Calculated properties

MgSiAs2 (Pna21) was studied in DFT (PBEsol), where its CBM effective mass equals 0.38 m_0.
demicheleite-(Br) (bismuth sulfobromide) (Pnma) was studied in PBE+D3(BJ), where its length of lattice vector a equals 8.156 Å, its cell length b equals 4.054 Å, its unit-cell edge length c equals 9.717 Å, its mass per unit volume equals 6.635 g/cm3, its mean nearest-neighbour distance equals 2.768 Å and its minimum distance from Br to its nearest neighbors equals 3.044 Å. In experiments on BiSBr (Pnma), a = 8.02, b = 4.01, c = 9.7 Å (diffraction, on the paper's own axes) and the density is 6.83 g/cm³ (298 K, X-ray).
Within DFT (PBE), Lu5NiPb3 (P63/mcm) is found to have a length of lattice vector a of 9.003 Å and a unit-cell edge length c of 6.532 Å.
Within MACE-MPA-0+D3(BJ) (machine-learned potential), Y₃Si₆N₁₁ (P4bm) ((001) biaxial strain, ε = +1.5%) is found to have an atomic volume of 12 A^3/atom.
SnSi₇ (Amm2) ((001) biaxial strain, ε = +1%) was studied in DFT (r2SCAN) (remark: without LO-TO splitting), where its highest phonon wavenumber at q = 0 (without LO–TO splitting) equals 488 cm^-1.
Within PET-OMat-S+D3(BJ) (machine-learned potential), In₂GaAs₃ (P3m1) ((0001) biaxial strain, ε = +4.5%) (remark: without LO-TO splitting) is found to have a highest phonon wavenumber at q = 0 (without LO–TO splitting) of 236 cm^-1.
Within DFT (PBE), Ca₂TiSiO₆ (P4/mmm) (under uniaxial strain of -0.75% in the [001] direction) is found to have a length of lattice vector a of 5.267 Å, a unit-cell edge length c of 3.784 Å, a mass per unit volume of 3.988 g/cm3, a mean nearest-neighbour distance of 1.982 Å, a minimum distance from Si to its nearest neighbors of 1.775 Å and a longest Si bond length in the first coordination shell of 1.892 Å.
NbWMo₂S₈ (P3m1) (+2.25% biaxial strain in (0001), no Poisson relaxation) was studied in GFN1-xTB (tight binding) (remark: doubtful: the average over energy may be far from the value at the Fermi level itself, and can even change the other way), where its D(E) averaged from about 0.4 eV below to about 0.4 eV above EF equals 0.248 states/eV per atom.
lithium oxide (Pn3̄m) was studied in vdW-DF-C09 (remark: without LO-TO splitting), where its highest phonon wavenumber at q = 0 (without LO–TO splitting) equals 734 cm^-1. As measured, Li2O (antifluorite, Fm-3m) has a highest zone-centre phonon of 520 cm⁻¹ (powder, Raman spectroscopy).
Cd2SnMgO4 (Pmm2) (+1.6% biaxial strain in the (001) plane) was studied in PET-MAD-S 1.6 (machine-learned potential), where its total energy per atom referenced to zero strain equals 2.756 meV per atom and its mean in-plane stress σ∥ (positive = tensile) equals 1.664 GPa.
Within MACE-MPA-0 (machine-learned potential), PbV₃O₈ (Cmmm) is found to have an atomic volume of 11 A^3/atom.
Within DFT (LDA), Al₂PAs (R3m) is found to have an atomic volume of 21 A^3/atom.
Ta₂Nb₂V₃N₇ (C2/m) was studied in optB88-vdW (remark: doubtful: it includes the strain energy of another functional's geometry), where its formation enthalpy equals -1.4 eV atom⁻¹.
hexagonal cadmium selenide (under uniaxial strain of +3% in the [0001] direction) was studied in PBE+D3 (remark: without LO-TO splitting), where its highest phonon wavenumber at q = 0 (without LO–TO splitting) equals 179 cm^-1.
Within DFT (r2SCAN), HfZr₃O₈ (Pmmm) (remark: doubtful: it includes the strain energy of another functional's geometry) is found to have a formation enthalpy of -3.8 eV atom⁻¹.
Within DFT (PBE), zinc-blende CdS (F-43m) is found to have a CBM effective mass of 0.12 m_0. In experiments on CdS (P63mc), the electron mass is 0.2 m_e (300 K).
A 2D slab of NiO₈Cl₂ (under an in-plane biaxial strain of +0.5%) was studied in DFT (PBEsol), where its VBM depth below vacuum equals 7.7 eV.
WMo2N3 (P63/mmc) was studied in PET-OMat-S (machine-learned potential), where its atomic volume equals 10 A^3/atom.
Within DFT (r2SCAN), Ag₃FeP₂O₈ (C2/m) is found to have a magnetic moment of 0.0 μB/atom.
MgCdZn₂O₄ (Amm2) was studied in DFT (PBE), where its B0 equals 104 GPa.
Au₂V₃S₆Te (P6̄2m) was studied in DFT (LDA), where its atomic volume equals 16 A^3/atom.
Zn2SSe (P3m1) was studied in DFT (PBE), where its atomic volume equals 22 A^3/atom.
aluminum was studied in DFT (r2SCAN), where its B0 equals 94 GPa. Experiment gives it a bulk modulus of 72 GPa (fcc, isothermal).
Within DFT (PBEsol), CsCl-type nickel monoaluminide is found to have a stiffness matrix element C44 of 128.0 GPa, a ν_VRH of 0.302, a longitudinal sound velocity vl (polycrystalline) of 6.774 km s⁻¹, a vt (polycrystal) of 3.609 km s⁻¹ and a ΘD (elastic) of 528.2 K. Measurements on NiAl (Pm-3m) find a C44 of 113 GPa (β2 (CsCl type), single crystal, 298 K) and a Poisson's ratio of 0.313 (polycrystal, 295 K).